{"compound": "BiI2O2Y", "space_group": "#99", "system": "biaxial ε_∥ = +2%, (001) plane", "method": "LDA", "ΔE vs. the undeformed cell [meV/atom]": 7.722, "mean biaxial stress (tension positive) [GPa]": 2.693}
{"compound": "Al4As4InSb", "space_group": "#44", "method": "PET-MAD-S 1.6+D3(BJ) (machine-learned potential)", "Debye temperature from elastic constants [K]": 318.3}
{"compound": "Pt2Ta5Zr", "space_group": "#115", "method": "WC", "near-Fermi-level density of states (DOS, window half-width ≈ 0.2 eV) [states/eV per atom]": 0.735}
{"compound": "As2HfRh2Zr", "space_group": "#115", "method": "r²SCAN", "min. optical phonon freq. at Γ (imag. as negative) [cm⁻¹]": 128.2}
{"compound": "nickel(II) orthosilicate", "space_group": "#227", "system": "biaxial ε_∥ = -1.6%, (110) plane", "method": "rigid-ion Morse (force field)", "min. optical phonon freq. at Γ (imag. as negative) [cm⁻¹]": 162.2}
{"compound": "Al4NiRhRu2", "space_group": "#25", "method": "HSE06", "near-Fermi-level density of states (DOS, window half-width ≈ 0.2 eV) [states/eV per atom]": 0.153, "G_VRH [GPa]": 127.8, "polycrystalline Young's modulus (Hill) [GPa]": 318.1, "VRH Poisson's ratio": 0.245, "longitudinal acoustic velocity (polycrystalline average) [km/s]": 7.034, "isotropic aggregate V_S [km/s]": 4.088}
{"compound": "Al2LaPt2Sc", "space_group": "#164", "system": "under 4 GPa pressure", "method": "HSE06", "volume [Å³ per atom]": 19.4}
{"compound": "Ag4BaS4Sr", "space_group": "#12", "method": "HSE12", "calculated energy band gap [eV]": 2.18}
{"compound": "ordered Sn0.125Si0.875", "space_group": "#25", "system": "constrained to the GeSi7 lattice", "method": "HSE06", "calculated smallest direct gap [eV]": 0.850}
{"compound": "epsilon-Au3In", "system": "under uniaxial strain of -3% in the [001] direction", "method": "HSE06", "volume [Å³ per atom]": 18.3, "experimental value": "unstrained Au3In (Pmmn): volume = 17.98 Å³/atom (diffraction)"}
{"compound": "LiAgSe", "space_group": "P63/mmc", "method": "PET-MAD-S 1.6 (machine-learned potential)", "volume [Å³ per atom]": 19.3}
{"compound": "GeP4Si2", "space_group": "#74", "method": "PBEsol", "near-Fermi-level density of states (DOS, window half-width ≈ 0.4 eV) [states/eV per atom]": 0.397, "G_VRH [GPa]": 22.90, "polycrystalline Young's modulus (Hill) [GPa]": 63.92, "highest Γ-point phonon frequency of the simulation cell [cm⁻¹]": 435.2, "excess enthalpy over a mechanical mixture of Fd-3m Ge3P4 and Fd-3m Si3P4 [meV/atom]": 22.12, "VRH Poisson's ratio": 0.395}
{"compound": "BaBi2O4", "space_group": "R-3m", "method": "HSE06", "calculated smallest direct gap [eV]": 3.073}
{"compound": "AlCo3Y2", "space_group": "#166", "method": "HSE06", "formation energy [eV/atom]": 0.03}
{"compound": "BaKNaSn", "space_group": "#216", "method": "r²SCAN", "volume [Å³ per atom]": 35.7}
{"compound": "AlGa2Te3", "space_group": "#12", "method": "r2SCAN+D3(BJ)", "volume [Å³ per atom]": 30.9}